Sc3Y2N5 (I4/mmm), neutral N monovacancy (V_{N}) (next to 6 Sc), 50-atom cell / GGA-PBE / mean outward displacement of first-shell atoms from the defect site 0.113 Å / displacement d_max of the most displaced host atom 0.115 Å
Hf5C2N3 (R-3m), (100) surface, 11.1 Å film / GGA-PBEsol / electron work function 4.48 eV
beta-SiC, neutral Si monovacancy (V_{Si}), 54-atom cell / GGA-PBE / calculated largest Eg near the Fermi energy 0.565 eV / calculated ε(lowest unoccupied) − ε(highest occupied) 0.000 eV; vs observed: undoped SiC (3C, F-43m): band gap = 2.4 eV (300 K)
AlB2-type TiB2, neutral B monovacancy (V_{B}), 24-atom cell, Ti-rich / r²SCAN / formation enthalpy 1.99 eV
InGaZnO4 (R3m), neutral Ga vacancy, 28-atom cell / GGA-PBEsol / net magnetic moment of the simulation cell (spin only) 3 μB / maximum local spin moment 0.377 μB
TaWS4 (Cm), 2D form, 4 layers / vdW-DF-cx / electron work function 6.05 eV
ordered TiNiSn0.25Ge0.25Si0.5 (Pm) / GGA-PBEsol / average distance from Ge to its 9 nearest neighbors 2.529 Å / average distance from Sn to its 9 nearest neighbors 2.628 Å
BiSbSe2Te (C2/m), 2D form, 1 layer / PBE0@PBE / ionization potential 6.19 eV
alpha-quartz SiO2 (0001) (P3_221), 5.5 Å film / r²SCAN / average nearest-neighbor distance ⟨dNN⟩ 1.567 Å / distance between the top and bottom atomic planes of the slab 4.516 Å / min. internuclear distance 1.514 Å
Co (Fm-3m) / GGA-PBE / DOS near EF (about ±0.4 eV) 1.112 states/eV per atom / spin polarisation of the electronic states near the Fermi level -65.76 % / maximum local spin moment 1.645 μB; vs observed: Co (cubic close-packed (fcc), nanocrystalline, Fm-3m): ordered moment = 1.8 μB (film, 21.6 nm, for Co, 300 K, SQUID magnetometry)
Mg4MnO5 (R-3m), neutral O monovacancy (V_{O}) (site 2 of 3), 40-atom cell / GGA-PBE / mean outward displacement of first-shell atoms from the defect site -0.007 Å / displacement d_max of the most displaced host atom 0.059 Å
ordered Sn0.5Ge0.5 (P3m1), substitutional Sb on the Ge site (Sb_{Ge}) (site 1 of 3), 1 in 12 / GGA-PBEsol / DOS near EF (about ±0.4 eV) 0.195 states/eV per atom
ordered Sb2Se1.5Te1.5 (P-1), neutral Sb monovacancy (V_{Sb}) (site 1 of 2), 30-atom cell, from the pure elements / PBE+D3(BJ) / formation enthalpy 1.55 eV
Ga6PAs5 (010) (Cm), 18.2 Å film / PBE+D3(BJ) / ionization potential 4.94 eV
O3-KCrS2 (11-20), 7.2 Å film / r²SCAN / E_vac − E_CBM 3.21 eV
BaPbTi2O6 (P4/mmm) / PBEsol0 / calculated band-gap energy 3.82 eV